Q: What does r2SCAN give for TaRuCu3Pt (space group Cc)?
A: The calculated band gap is 0.00 eV.

Q: What does HSE06 give for BaSrY2O5 (space group P-1)?
A: The calculated band gap is 4.59 eV.

Q: What does HSE12 give for PbSnS2 (space group P-1)?
A: The calculated band gap is 1.22 eV.
Measurements on PbSnS2 (Pnma) find an optical gap of 1.05 eV.

Q: What does HISS give for YbAs (space group Fm-3m)?
A: The calculated band gap is 0.00 eV.
In experiments on it, the band gap is 0 eV (a metal, no gap).

Q: What does HSE06 give for Hf2O (space group P42/mnm)?
A: The calculated band gap is 0.00 eV.

Q: What does HSE06 give for Cs2TeCl4Br2 (space group I4/mmm)?
A: The calculated band gap is 3.08 eV.

Q: What does HSE06 give for HgZn3S4 (space group R3m)?
A: The calculated band gap is 1.95 eV.

Q: What does optB88-vdW give for ZrNi3Ge2Si2 (space group Pm)?
A: The calculated band gap is 0.00 eV.

Task: estimate the r2SCAN+D3(BJ) result for Zr2TaS5Te (space group Cm) (+1% biaxial (001) strain at constant perpendicular cell length).
Answer: calculated band gap 0.00 eV

Task: estimate the SG4 result for Sr2AlGaSn2H2 (space group P3m1) (lattice parameters set to Ba2AlGaSn2H2 values).
Answer: calculated band gap 0.37 eV

Q: What does HSE06 give for CsCl-type yttrium arsenide (space group Pm-3m)?
A: The calculated band gap is 0.00 eV.

Q: What does vdW-DF2 give for D023 Pd3In (+1% (001) biaxial strain)?
A: The calculated band gap is 0.00 eV.

Task: estimate the PBEsol result for SrSn2Se3 (space group Immm) (-1.2% uniaxial strain along [010]).
Answer: calculated band gap 0.46 eV

Q: What does HSE06@PBE give for sodium perrhenate (space group I41/amd)?
A: The calculated band gap is 5.63 eV.

Q: What does HSE06 give for Ca5Pb4Al (space group P4/mmm) (at 1 gigapascals)?
A: The calculated band gap is 0.00 eV.

Q: What does HSE06 give for niobium diarsenide (space group C2/m) (-1% (100) biaxial strain)?
A: The calculated band gap is 0.00 eV.
When unstrained NbAs2 (C2/m) is measured, the band gap is 0 eV (a metal, no gap).

Task: estimate the HSE06 result for IrNi6Cu (space group P4/mmm).
Answer: calculated band gap 0.00 eV

Task: estimate the PBEsol result for CuBiO2 (space group P21/m).
Answer: calculated band gap 0.76 eV

Task: estimate the PBEsol result for NbV2As (space group Cmcm) (lattice parameters set to NbV2P values).
Answer: calculated band gap 0.00 eV

Q: What does r2SCAN give for zircon-type lutetium orthovanadate (space group I41/amd) (-1% [110] uniaxial strain)?
A: The calculated band gap is 3.29 eV.
In experiments on unstrained LuVO4 (I41/amd), the band gap is 3.87 eV (luminescence excitation spectra).

Task: estimate the HSE06+D3(BJ) result for AgC4N3 (space group Ima2).
Answer: calculated band gap 4.70 eV

Task: estimate the PBEsol result for TlInS (space group C2/m).
Answer: calculated band gap 0.00 eV

Q: What does r2SCAN give for K6ZnCdH10 (space group I-42m) (+2% biaxial (001) strain at constant perpendicular cell length)?
A: The calculated band gap is 4.07 eV.

Q: What does r2SCAN give for Co2MnGa (space group P4/mmm) (P4/mmm chemical order, 67% hetero-pairs)?
A: The calculated band gap is 0.00 eV.
Measurements on Co2MnGa (Fm-3m) find a band gap of 0 eV (a metal, no gap).